| Compound | Symmetry | Case | Method | Remark | Calculated bandgap [eV] | expt. |
|---|---|---|---|---|---|---|
| FePt₂Ni₆ | C2/m | (001) face, film thickness 21.6 Å | HSE06 | - | 0.00 | - |
| Mg₂Pb₃S₄Se | R3̄m | - | HSEsol | - | 0.80 | - |
| Ba₄AsBr₅ | Immm | - | HSE03 | - | 2.05 | - |
| MgYTl | - | (10-10) film, about 13 Å thick, with Al for the outermost Tl | r²SCAN+rVV10 | - | 0.00 | - |
| LaIr₂Si₂ | Fmmm | - | r2SCAN | - | 0.00 | LaIr2Si2 (P4/nmm): band gap 0 eV (a metal, no gap) |
| MgLa₂Zn₃ | P4/mmm | - | r2SCAN | - | 0.00 | - |
| Ni₃In | Pm3̄m | (311) face, film thickness 6.7 Å | HSE06 | - | 0.00 | bulk Ni3In (P63/mmc): band gap 0 eV (a metal, no gap) |
| rutile TiO2 | P42/mnm | (001) surface, 7.4 Å film | r2SCAN | - | 1.93 | bulk TiO2 (rutile, P42/mnm): band gap 3.0 eV (bulk) |
| MoPtPdNi | P4mm | (110) face, film thickness 5.7 Å | HSE06 | - | 0.00 | - |
| Cu₂ZrF₈ | I422 | (101) face, film thickness 14.1 Å | HSE06 | doubtful: two programs disagree under PBEsol | 4.81 | - |
| TaMoN₂ | P3̄m1 | - | PBEsol+DMFT | - | 0.00 | - |
| AlCu | - | slab model of the (010) surface, thickness ≈ 8 Å, indices referred to the ordered cell, In substituted for the outermost Al | PBEsol | - | 0.00 | - |
| Pd2Ni2Zn3 | R-3m | (110) surface, 10.5 Å film | HSE06 | - | 0.00 | - |
| Zr₂WSi₂ | P4/mbm | (100) face, film thickness 13.3 Å | HSE06 | - | 0.00 | - |
| FeIr₃Ga₂ | P4/mmm | (101) face, film thickness 8.5 Å | PBEsol+DMFT | - | 0.00 | - |
| Sc₄AgZn₂Al | R3̄m | - | HSE06 | - | 0.00 | - |